DFT results

We ran DFT-r2SCAN on HgGa4P4Se (space group R3m) (-0.75% biaxial strain in the (0001) plane) and found that its volume is 21.4 A^3/atom.
We ran DFT-r2SCAN on B5N3AsP (space group Amm2, No. 38) and found that its volume is 10.4 A^3/atom.
We ran DFT-PBEsol on KRbNa2Cd2Te4 (space group C222, No. 21) and found that its volume is 33.1 A^3/atom.
We ran DFT-HSE06 on SrMg2In3Pd2 (space group Cm, No. 8) and found that its volume is 23.1 A^3/atom.
We ran optPBE-vdW on Ti3Ta3C2N4 (space group P3m1, No. 156) and found that its volume is 10.5 A^3/atom.
When LiScTe2 (space group R-3m, No. 166) is calculated with DFT-r2SCAN, the volume is 26.2 A^3/atom.
We ran r2SCAN+D3(BJ)-ATM on CdY2ScN (space group P4/mmm, No. 123) and found that its volume is 20.7 A^3/atom.
When HfCuSn (space group F-43m) is calculated with SCAN, the volume is 19.0 A^3/atom.
We ran PBEsol+SOC on CsCl-type LaZn (space group Pm-3m) and found that its volume is 25.1 A^3/atom. In experiments on it, the volume is 26.37 Å³/atom (diffraction).
We ran DFT (LDA) on LaNiZnGa (space group R3m, No. 160) and found that its volume is 18.6 A^3/atom.
When TaAgGa (space group P4/nmm, No. 129) is calculated with DFT-r2SCAN, the volume is 17.1 A^3/atom.
We ran PBEsol+U on HgZn3STe3 (space group P3m1, No. 156) ((10-10)-plane biaxial strain: +1.6%) and found that its volume is 27.2 A^3/atom.
We ran DFT-r2SCAN on Ba2AlIn3Se4Te4 (space group Pm, No. 6) and found that its volume is 35.2 A^3/atom.
We ran MACE-MPA-0 (machine-learned potential) on MnGa (space group P213, No. 198) and found that its volume is 14.5 A^3/atom.
When La2AgIn3 (space group P3m1, No. 156) (pressure: 6 GPa) is calculated with r2SCAN+SOC, the volume is 25.5 A^3/atom.
We ran DFT-PBEsol on Cd2Hg2S3Se (space group Pmm2) and found that its volume is 25.8 A^3/atom.
When NbNiSi (space group P4/nmm) is calculated with DFT-r2SCAN, the volume is 13.5 A^3/atom.
When CdHg4SeTe4 (space group R3m, No. 160) ((11-20)-plane biaxial strain: +4.5%) is calculated with HSE12s, the volume is 36.0 A^3/atom.
When β-WB (space group Cmcm, No. 63) is calculated with r2SCAN+SOC, the volume is 10.3 A^3/atom. In experiments on WB (I41/amd), the volume is 10.27 Å³/atom (diffraction).
We ran DFT-r2SCAN on BaLaRu2Ge2 (space group P4mm) and found that its volume is 24.9 A^3/atom.
We ran PBEsol+D3(BJ)-ATM on Al2Se2ClBr (space group Cm, No. 8) and found that its volume is 25.8 A^3/atom.
We ran rSCAN on wurtzite AlSb (space group P63mc, No. 186) and found that its volume is 29.4 A^3/atom. Measurements on AlSb (F-43m) find a volume of 28.86 Å³/atom (diffraction).
We ran PET-OMat-S (machine-learned potential) on BaSb2Al2O7 (space group R32, No. 155) (under uniaxial strain of -1.2% in the [11-20] direction) and found that its volume is 17.8 A^3/atom.
When MgCu2WO6 (space group R3, No. 146) is calculated with PET-OMat-S (machine-learned potential), the volume is 11.0 A^3/atom.